Simulation summary

Crystal, Space group, System, Theory, Remark, Result, observed
GeO2, Ima2, "Bi dopant on a Ge site, on 1 of 12 sublattice sites", hybrid DFT (HSE06), -, calculated largest energy gap near the Fermi level 2.572 eV; calculated E_gap (HOMO-LUMO) 1.896 eV; M_tot per cell 1 μB; largest atomic spin magnetic moment 0.355 μB, "undoped GeO2 (amorphous): optical gap = 5.6 eV (absorption edge, fused glass)"
wolframite-type InVO4, P2/c, "Ga dopant on a vanadium site, on 1 of 4 sublattice sites", rev-vdW-DF2+U, -, M_tot per cell 2 μB; largest atomic spin magnetic moment 0.518 μB, -
YS, -, "(001) film, about 11 Å thick, with Mn for the outermost Y", HSE12s, doubtful: this k-mesh is coarse for a metal, vacuum work function 3.35 eV, -
TaW4MoN6, P3m1, "neutral vacancy on the W sublattice (site 4 of 4), periodic cell with 48 atoms", DFT (r2SCAN), -, mean outward displacement of first-shell atoms from the defect site 0.007 Å; maximum change in position of a host atom 0.197 Å, -
Zr4RhGe, I422, "Sb dopant on a Ge site, on 1 of 4 sublattice sites", DFT (r2SCAN), -, ΔE_sub 0.39 eV, -
Fe3S4, C2/m, -, DFT (r2SCAN), -, magnetic moment 0.60 μB/atom, "Fe3S4 (Fd-3m): saturation moment per atom = 0.4843 μB (powder, 10 K, magnetometry)"
Hf2S, P63/mmc, "Pd dopant on a Hf site, 6.25% Pd doping", HSEsol, -, density of electronic states g(E) within roughly 0.4 eV on either side of the Fermi level 0.325 states/eV per atom, -
La8Ge5As, I-4, "neutral vacancy on the La sublattice (site 1 of 2), periodic cell with 28 atoms", HISS, -, density of electronic states g(E) within roughly 0.4 eV on either side of the Fermi level 0.359 states/eV per atom, -